Within LDA, a nanosheet of graphite (C) (space group P6₃/mmc) (N = 5 layers) (remark: doubtful) is found to have a cleavage energy of 0.19 J/m².
Within PBE, a (110) thin film of Li₂GaPTe (approximately 10 Å thick, indexed in the ordered unit cell, with Na on the outermost Li sites) is found to have a work function of 2.51 eV.
Within PBE, the ordered Ga₀.₇₅Al₀.₂₅N (112̄0) surface (space group P3m1) (d_slab = 8.0 Å) is found to have a calculated smallest direct gap of 1.775 eV. In experiments on Ga0.75Al0.25N (alloy, P63mc), the band gap is 3.95 eV (film, 106 nm, 300 K, spectroscopic ellipsometry).
WMo3Co4 (space group P-6m2) was studied in r2SCAN (remark: doubtful), where its density of states within about 0.4 eV of the Fermi level equals 1.038 states/eV per atom and its largest spin moment on one atom equals 1.421 μB.
Within r2SCAN+D3(BJ), a nanosheet of Hf₂TiS₆ (space group C2/m) (N = 2 layers) is found to have an ionization energy of 6.49 eV.
the ordered HgS₀.₅Se₀.₂₅Te₀.₂₅ (010) surface (space group Cm) (d_slab = 4.3 Å) was studied in LDA, where its electron affinity equals 3.84 eV.
Within PBEsol, the (100) surface of LaNi2Si2 (space group I4/mmm) (4.1 Å film) is found to have a calculated band gap of 0.00 eV.
Within optB88-vdW, PtPBr (space group P3m1) (remark: doubtful: the gap is so narrow that the bands may be crossed or inverted) is found to have a calculated smallest direct gap of 1.129 eV.
Within PW91, a nanosheet of VPt₃Se₈ (space group P3̄m1) (N = 2 layers) is found to have a work function of 5.22 eV.
ThGeTe (space group I4/mmm) was studied in PBEsol, where its formation energy equals -1.03 eV per atom.
Within PBEsol, Pt substituting for Rh (4-fold site) in MgRh6As4 (space group P-6m2) (1 in 18) is found to have a density of states within about 0.4 eV of the Fermi level of 0.460 states/eV per atom.
A neutral aluminum-on-gallium antisite defect in GaAl₂N₃ (space group Cmc2₁) (24-atom host supercell, chemical potentials taken from the elemental phases) was studied in LDA (remark: doubtful: it includes the strain energy of another functional's geometry), where its formation energy equals -1.79 eV.